Simulation summary

triclinic Ba4SiGe3O12 (space group P1, triclinic)
functional: DFT-HSE06
G_VRH: 27.50 GPa
Hill-averaged Young's modulus: 70.38 GPa
highest Γ-point phonon frequency of the simulation cell: 1009 1/cm
ΔH_mix relative to BaSiO3 (P212121) and BaGeO3 (P212121): 1.977 meV atom⁻¹
Poisson's ratio (Hill): 0.280
isotropic aggregate V_P: 4.314 km/s

trigonal ScAlWO6 (space group P312, trigonal)
functional: DFT-r2SCAN
electron effective mass: 1.25 m₀

trigonal Hf3ZrN2S2 (space group P3m1, trigonal)
functional: DFT-PBEsol
average volume per atom: 14.1 Å3/atom

trigonal Ba2MgH6 (space group P-3m1, trigonal), in the Sr2MgH6 lattice
functional: DFT-r2SCAN
calculated min. direct gap: 3.446 eV

monoclinic MgCdZnTeSe2 (space group Pm, monoclinic)
functional: DFT-r2SCAN
calculated density: 4.818 g/cm3
average distance from each atom to its closest neighbor: 2.573 Å
unit cell dimension a: 7.422 Å
b: 4.291 Å
unit-cell parameter c: 10.84 Å
conventional unit cell angle β: 103.2 degrees

Nb5Cu (space group Cmmm)
functional: HISS
remark: without LO-TO splitting
top zone-centre optical mode: 246 1/cm

HfV2WN4 (space group Pmm2)
functional: DFT-PBEsol
remark: doubtful
λ_ep: 0.229
electron mean free path λ (300 K): 5.673 nm

tetragonal CuAlS2 (space group P4_2/m, tetragonal)
functional: r2SCAN+D4
calculated VBM–CBM gap: 2.94 eV
expt.: CuAlS2 (I-42d): band gap = 3.5 eV (optical absorption and thermoreflectance)

tetragonal Pt2NiGa (space group P4/mmm, tetragonal), +6.75% shear deformation between [001] and [100]
functional: DFT-PBEsol
remark: without LO-TO splitting
top zone-centre optical mode: 258 1/cm

rhombohedral LiSnAs (space group R-3m, rhombohedral), -2% (10-10) biaxial strain
functional: DFT-PBEsol
E(ε) − E(0): 4.553 meV atom⁻¹
mean in-plane stress σ_∥ (positive = tensile): -1.740 GPa

tetragonal SrSc2In3 (space group P4/mmm, tetragonal)
functional: vdW-DF-cx
remark: doubtful: it includes the strain energy of another functional's geometry
ΔE_f: -0.47 eV/atom

antifluorite Rh2As
functional: DFT-PBEsol
bulk modulus B_0: 219 GPa